Computed values

Q: What does r²SCAN give for WMn [P4/mmm, tetragonal]?
A: The near-Fermi-level density of states (DOS, window half-width ≈ 0.4 eV) is 1.030 states/eV per atom and the largest atomic spin magnetic moment is 1.375 μB.

Task: estimate the PET-OMAD-S (machine-learned potential) result for Cs₄HgP₂ [R3̄m, rhombohedral].
Answer: enthalpy of formation -0.39 eV per atom

Q: What does LDA give for MoPtSi [F4̄3m, cubic]?
A: The B_0 is 215 GPa.

Q: What does PBEsol give for NiIrCo [P3m1, trigonal] ([0001], [112̄0] shear strain component = +3%) (remark: doubtful)?
A: The mean nearest-neighbor separation is 2.447 Å, the shortest Ni nearest-neighbour distance is 2.403 Å and the longest center-to-vertex distance in the Ni coordination polyhedron is 2.625 Å.

Task: estimate the r²SCAN result for ordered Ge₀.₂₅Si₀.₇₅O₂ [Fmm2, orthorhombic] (at a pressure of 12 GPa).
Answer: computed energy gap 5.64 eV

Task: estimate the r2SCAN+rVV10 result for SnGeBi₄Te₈ [C2/m, monoclinic] (biaxial ε_∥ = -1.5%, (001) plane).
Answer: near-Fermi-level density of states (DOS, window half-width ≈ 0.4 eV) 0.419 states/eV per atom

Q: What does PBE give for InAl₇P₅As₃ [Cm, monoclinic]?
A: The enthalpy of formation is -0.52 eV per atom.

Experiment gives YAlO3 (P63/mmc) a volume of 12.34 Å³/atom (diffraction).
Q: What does PBEsol give for YAlO₃ [R32, rhombohedral]?
A: The volume per atom is 11.3 A^3/atom.

Q: What does LDA give for MoPtNiAl₃ [Amm2, orthorhombic] (under uniaxial strain of -2.4% in the [100] direction)?
A: The near-Fermi-level density of states (DOS, window half-width ≈ 0.2 eV) is 0.716 states/eV per atom.

Task: estimate the r2SCAN+rVV10 result for MgSnO₂ [P4mm, tetragonal] (remark: doubtful: it includes the strain energy of another functional's geometry).
Answer: enthalpy of formation -1.97 eV per atom

Q: What does CHGNet 0.3.0 (machine-learned potential) give for Ba₂ZrTiO₆ [Fm3̄m, cubic] (under uniaxial strain of -1.5% in the [111] direction)?
A: The volume per atom is 14.1 A^3/atom.

Q: What does PBE give for CuNi4GaSe8 [F-43m]?
A: The near-Fermi-level density of states (DOS, window half-width ≈ 0.4 eV) is 0.585 states/eV per atom.

Task: estimate the PBE result for HfTi₂O₆ [P3̄m1, trigonal].
Answer: theoretical density 6.840 g/cm³, mean nearest-neighbor separation 2.069 Å, lattice constant a 3.514 Å, lattice constant c 8.405 Å and ⟨d_NN⟩ (Ti site, 8-fold coordination) 2.110 Å

Task: estimate the PBE result for Al2NP [P3m1] (at 15 GPa) (remark: without LO-TO splitting).
Answer: highest-frequency Γ mode without LO–TO splitting 704 1/cm

Measurements on TaC (Fm-3m) find a formation enthalpy of -142 kJ/mol (298 K).
Q: What does PBEsol give for rock-salt TaC [Fm-3m]?
A: The enthalpy of formation is -0.68 eV per atom.

Q: What does PBE give for TiTaSi₄ [F222, orthorhombic] (under uniaxial strain of -0.8% in the [100] direction)?
A: The near-Fermi-level density of states (DOS, window half-width ≈ 0.2 eV) is 0.268 states/eV per atom, the energy relative to the unstrained structure is 1.079 meV per atom and the σ (uniaxial, tension positive) is -2.774 GPa.

Task: estimate the r²SCAN result for W₃TaSi₅ [Cm, monoclinic].
Answer: computed energy gap 0.00 eV

Q: What does MS2 give for LaSc₂N₃ [P3̄m1, trigonal] (remark: doubtful: it includes the strain energy of another functional's geometry)?
A: The enthalpy of formation is -1.69 eV per atom.

Q: What does PBEsol give for LuYIn4Ga2 [Pmm2] (+2% biaxial strain in the (001) plane)?
A: The longest center-to-vertex distance in the Y coordination polyhedron is 3.193 Å and the lattice strain perpendicular to the (001) planes is -1.545 %.

Q: What does PBE give for In2AlGaO6 [R3] (-1% biaxial strain in the (0001) plane)?
A: The lowest zone-center optical phonon frequency (negative if imaginary) is 137.2 1/cm, the direction-averaged optical dielectric constant is 4.428, the directionally averaged long-wavelength refractive index is 2.104 and the optical birefringence (extraordinary minus ordinary) is -0.053.

Task: estimate the LAK result for an isolated sheet of ScAlO₃ (remark: doubtful).
Answer: directionally averaged hole effective mass (harmonic mean) 7.733 m₀

Experimentally, GaPO4 (P3121) has an electronic permittivity of 2.57 (optical). Experimentally, GaPO4 (quartz type, P3121) has a refractive index of 1.603 (at 589 nm).
Task: estimate the r²SCAN result for GaPO₄ [I4̄, tetragonal].
Answer: lowest zone-center optical phonon frequency (negative if imaginary) 138.3 1/cm, direction-averaged optical dielectric constant 2.362, directionally averaged long-wavelength refractive index 1.537 and optical birefringence (extraordinary minus ordinary) 0.010

Q: What does PBEsol give for Mg₃ZnS₃Se [Pmm2, orthorhombic] (biaxial ε_∥ = -2%, (001) plane)?
A: The m_e* is 0.22 m₀.

Q: What does PBEsol give for Ag₂Li₄BiSb [P4/nmm, tetragonal] (uniaxially strained by +1% along [100], zero transverse strain)?
A: The near-Fermi-level density of states (DOS, window half-width ≈ 0.4 eV) is 0.178 states/eV per atom, the energy relative to the unstrained structure is 0.407 meV per atom and the σ (uniaxial, tension positive) is 0.926 GPa.

Q: What does PBE0@PBE give for W₃MoSe₇Te [P3m1, trigonal] (uniaxially strained by +3% along [11̄00], zero transverse strain)?
A: The computed energy gap is 1.79 eV.

Q: What does PET-OMat-S (machine-learned potential) give for YLuSi2O7 [C2/m] (-1.5% biaxial strain in the (100) plane)?
A: The volume per atom is 12.8 A^3/atom.

Task: estimate the PBE+U result for GdRe₄Si₂ [P4₂/mnm, tetragonal].
Answer: net spin moment 1.01 μB per atom

Q: What does PBE give for ordered IrSi₀.₂₅Ge₀.₇₅ [I4mm, tetragonal]?
A: The near-Fermi-level density of states (DOS, window half-width ≈ 0.2 eV) is 0.748 states/eV per atom.

Q: What does PBEsol give for Sb₂O₅ [P2₁/c, monoclinic] ((100) plane strained biaxially by +1.6%, remaining dimensions unchanged) (remark: doubtful: this method may have relaxed the cell to another structure than the given one)?
A: The directionally averaged hole effective mass (harmonic mean) is 0.978 m₀.

Q: What does PBE give for YInN₂ [P4/mmm, tetragonal]?
A: The B_0 is 151 GPa.

In the lab, unstrained InP (F-43m) shows a hole mass of 0.56 m_e (300 K).
Q: What does LDA give for zinc-blende InP [F4̄3m, cubic] (under uniaxial strain of +0.75% in the [110] direction)?
A: The directionally averaged hole effective mass (harmonic mean) is 0.112 m₀, the energy relative to the unstrained structure is 0.305 meV per atom and the σ (uniaxial, tension positive) is 0.691 GPa.

In experiments on Fe3PO7 (R3m), the ordered moment is 4.14 μB (for Fe, at 4.5 K, by neutron diffraction, on a powder).
Task: estimate the LDA+U result for grattarolaite (Fe₃PO₇) [R3m, rhombohedral] ((0001) plane strained biaxially by +2.4%, remaining dimensions unchanged) (remark: not the ground state).
Answer: directionally averaged hole effective mass (harmonic mean) 2.229 m₀ and largest atomic spin magnetic moment 4.286 μB